At the WC level, wurtzite CdSe in No. 186 (remark: without LO-TO splitting) shows a highest-frequency Γ mode without LO–TO splitting of 198 cm^-1.
At the PET-MAD-S 1.6 (machine-learned potential) level, RuPdZnPb in No. 99 (remark: without LO-TO splitting) shows a highest-frequency Γ mode without LO–TO splitting of 186 cm^-1.
At the PBE level, CoAl3 in P4/mmm (+2.4% uniaxial strain along [100], other dimensions held) (remark: without LO-TO splitting) shows a highest-frequency Γ mode without LO–TO splitting of 295 cm^-1.
At the r2SCAN level, alpha-YC<sub>2</sub> (remark: without LO-TO splitting) shows a highest-frequency Γ mode without LO–TO splitting of 1680 cm^-1.
At the MACE-MPA-0 (machine-learned potential) level, Mn<sub>2</sub>NCl in No. 115 (remark: without LO-TO splitting) shows a highest-frequency Γ mode without LO–TO splitting of 559 cm^-1.
According to PET-OMAD-S (machine-learned potential), TiSiC<sub>2</sub> in No. 186 (remark: without LO-TO splitting) has a highest-frequency Γ mode without LO–TO splitting of 786 cm^-1.
According to PBEsol+D3(BJ), GaAl<sub>2</sub>N<sub>3</sub> in No. 119 (remark: without LO-TO splitting) has a highest-frequency Γ mode without LO–TO splitting of 780 cm^-1.
At the optB88-vdW level, hexagonal Na<sub>3</sub>Sb (remark: without LO-TO splitting) shows a highest-frequency Γ mode without LO–TO splitting of 200 cm^-1.
At the PBEsol level, ZnBi<sub>2</sub>TiO<sub>6</sub> in No. 146 (remark: without LO-TO splitting) shows a highest-frequency Γ mode without LO–TO splitting of 672 cm^-1.
At the r2SCAN level, Pb2SSe in R-3m (+1.5% biaxial strain in the (0001) plane) (remark: without LO-TO splitting) shows a highest-frequency Γ mode without LO–TO splitting of 187 cm^-1.
According to SevenNet-l3i5 (machine-learned potential), VRuO<sub>3</sub> in No. 155 (remark: doubtful: it relaxed to a cell whose proportions differ from the given one's by over 8%; without LO-TO splitting) has a highest-frequency Γ mode without LO–TO splitting of 565 cm^-1.
At the PBEsol level, SrMg<sub>2</sub>N<sub>2</sub> in No. 99 (remark: without LO-TO splitting) shows a highest-frequency Γ mode without LO–TO splitting of 614 cm^-1.
At the rev-vdW-DF2 level, 1T-PtSe2 in P-3m1 (+2% uniaxial strain along [0001], other dimensions held) (remark: without LO-TO splitting) shows a highest-frequency Γ mode without LO–TO splitting of 219 cm^-1.
According to PET-OMat-S (machine-learned potential), Al2TaNbO8 in Imm2 (remark: without LO-TO splitting) has a highest-frequency Γ mode without LO–TO splitting of 841 cm^-1.
According to rev-vdW-DF2, NaAuSe in No. 129 (remark: without LO-TO splitting) has a highest-frequency Γ mode without LO–TO splitting of 202 cm^-1.
At the PET-OMAD-S (machine-learned potential) level, InGaSeTe in Fmmm (remark: without LO-TO splitting) shows a highest-frequency Γ mode without LO–TO splitting of 245 cm^-1.
According to PBE, TaGeSi in No. 107 (remark: doubtful: differences from other cells or methods may come from unequal k-meshes, smearings or other settings; without LO-TO splitting) has a highest-frequency Γ mode without LO–TO splitting of 290 cm^-1.
At the PET-OMat-S (machine-learned potential) level, MgCd<sub>2</sub>ZnS<sub>4</sub> in No. 156 (remark: without LO-TO splitting) shows a highest-frequency Γ mode without LO–TO splitting of 355 cm^-1.
At the SevenNet-0 (machine-learned potential) level, HfAlC2 in R-3m (remark: without LO-TO splitting) shows a highest-frequency Γ mode without LO–TO splitting of 802 cm^-1.
According to MACE-MPA-0 (machine-learned potential), BiBa<sub>2</sub>NbO<sub>6</sub> in No. 123 (remark: without LO-TO splitting) has a highest-frequency Γ mode without LO–TO splitting of 672 cm^-1.
According to Tersoff (force field), ordered Si<sub>0.5</sub>Ge<sub>0.5</sub> in No. 25 (remark: without LO-TO splitting) has a highest-frequency Γ mode without LO–TO splitting of 503 cm^-1. When Si0.5Ge0.5 (diamond-type random alloy, Fd-3m) is measured, the highest zone-centre phonon is 490 cm⁻¹ (film, 300 K, Raman scattering).
According to PET-OMat-S (machine-learned potential), ZrSiGe2 in P3m1 (remark: without LO-TO splitting) has a highest-frequency Γ mode without LO–TO splitting of 388 cm^-1.
According to SevenNet-0 (machine-learned potential), Pt4GeSi in Pmn21 (remark: doubtful: it relaxed to a cell whose proportions differ from the given one's by over 8%; without LO-TO splitting) has a highest-frequency Γ mode without LO–TO splitting of 393 cm^-1.
According to SevenNet-l3i5+D3(BJ) (machine-learned potential), AlN in F-43m (remark: without LO-TO splitting) has a highest-frequency Γ mode without LO–TO splitting of 644 cm^-1. In the lab, AlN (F-43m) shows a highest zone-centre phonon of 646 cm⁻¹ (film, infrared spectroscopic ellipsometry).